According to DFT (PBEsol), a cadmium atom occupying a palladium lattice site (CdPd) (site 4 of 5) in tetragonal GaPd12Mg3 [P4/mmm] (1 out of 24) has a density of states within about 0.4 eV of the Fermi level of 0.754 states/eV per atom.
According to HSE12s, Sn4SbAs2 [I-42m] has a calculated band gap of 0.0 eV.
According to DFT (r2SCAN), As substituting for Te in a sheet of WSTe (1 in 12) has a substitution energy of 0.8 eV.
At the BEEF-vdW level, Sr2IrAuIn4 [Amm2] (remark: doubtful: it includes the strain energy of another functional's geometry) shows a formation energy of -0.4 eV per atom.
According to rVV10, a selenium atom occupying a tellurium lattice site (SeTe) in tetragonal Zr3Te2 [I4/mmm] (1 out of 10) has a substitution energy of -0.8 eV.
According to PBEsol0, tetragonal Zn4SeSTe2 [I-4] has a volume of 24 Å³ per atom.
According to DFT (r2SCAN), rhombohedral Pb2TlKBr6 [R3] has a lattice constant a of 8.093 Å and a lattice constant c of 20.41 Å.
According to DFT (PBEsol), a chlorine atom occupying an oxygen lattice site (ClO) in monoclinic BaRb2O2 [C2/m] (1 out of 14) has a substitution energy of -1.3 eV.
According to DFT (r2SCAN), a hafnium atom occupying a tantalum lattice site (HfTa) in monoclinic Ta2TiGe3Si3 [C2] (x_Hf = 16.7%) has a lattice constant a of 4.858 Å, a lattice constant b of 8.454 Å, a lattice constant c of 6.687 Å, a mean distance from the doped site to its 10 nearest neighbours of 2.773 Å and a change in volume per atom of 1.138 %.
At the N12-SX level, trigonal PtSeS [P3m1] shows a calculated band gap of 0.8 eV.
According to DFT (PBEsol), a monoclinic YHOS(010) slab [P2_1/m] (5.8-Å-thick slab) has a surface energy of 0.8 J/m².
At the hybrid DFT (HSE06) level, a tetragonal AlAg4Sc5(110) slab [P4/mmm] (7.2-Å-thick slab) shows a density of states within about 0.2 eV of the Fermi level of 0.746 states/eV per atom.
At the HSEsol level, a neutral titanium antisite on the aluminum site (TiAl) (8-fold site) in tetragonal Al3Co2Ti [P4/mmm] (supercell of 24 atoms) shows a density of states within about 0.4 eV of the Fermi level of 0.372 states/eV per atom.
According to PET-OMat-S (machine-learned potential), a tetragonal Co2RbSe2(101) slab [I4/mmm] (11.0-Å-thick slab) has a surface energy of 0.4 J/m².
According to hybrid DFT (HSE06), a lithium atom occupying a palladium lattice site (LiPd) in rhombohedral CuPd3Ba8 [R-3m] (1 out of 6) has a density of states within about 0.4 eV of the Fermi level of 0.743 states/eV per atom.
At the DFT (r2SCAN) level, CaAs2 [Pnma] shows a lattice constant a of 6.950 Å, a lattice constant b of 3.781 Å and a lattice constant c of 10.57 Å.
At the DD-RSH-CAM level, N substituting for Se (4-fold site) in CsYZnSe3 [Cmcm] (1 in 18) shows a calculated widest gap near the Fermi level of 2.978 eV and a largest spin moment on one atom of 0.216 μB. Measurements on undoped CsYZnSe3 (Cmcm) find a band gap of 2.41 eV ((010) face, optical).
According to DFT (r2SCAN), an orthorhombic BiInCuCo(110) slab [Pmc2_1] (16.1-Å-thick slab) has a calculated band gap of 0.0 eV.
At the DFT (PBEsol) level, Pd substituting for Ag (6-fold site) in Ca3Ag8 [Im-3m] (1 in 32) shows a substitution energy of -0.4 eV.
At the DFT (r2SCAN) level, Pt substituting for Co (site 5 of 7) in Co7NiCu4 [P3m1] (14.3% Pt) shows a density of states within about 0.4 eV of the Fermi level of 0.676 states/eV per atom, a spin polarisation near the Fermi level of -50.46 %, a net spin moment of the cell of 10.94 μB and a largest spin moment on one atom of 1.928 μB.
According to hybrid DFT (HSE06), an orthorhombic ReLi5N4(010) slab [Pmmn] (6.7-Å-thick slab) has a calculated smallest direct gap of 3.361 eV.
At the r2SCAN+D3(BJ) level, an antimony atom occupying a tantalum lattice site (SbTa) in triclinic Pt3Ta2S2Se8 [P-1] (1 out of 4) shows a substitution energy of 2.5 eV.
At the r2SCAN+rVV10 level, monoclinic GaIn4PAs4 [Cm] shows a volume of 26 Å³ per atom.
At the DFT (r2SCAN) level, V9Mo [C2/m] shows a lattice constant a of 12.38 Å, a lattice constant b of 4.263 Å, a lattice constant c of 5.169 Å, a density of 6.812 g/cm³, a mean distance to the nearest neighbour of 2.549 Å and a β of the conventional cell of 97.74 °.